| crystal | symmetry | method | volume [Å^3/atom] | observed |
|---|---|---|---|---|
| Re₃Ga | Pm3̄n | r2SCAN+SOC | 14.6 | - |
| beta-LiAl | - | PW91 | 16.2 | - |
| CuAl | P-6m2 | PBE | 13.8 | CuAl (C2/m): volume 14.03 Å³/atom (diffraction) |
| 9R Li | - | MEAM (force field) | 21.3 | volume 21.06 Å³/atom (20 K, diffraction) |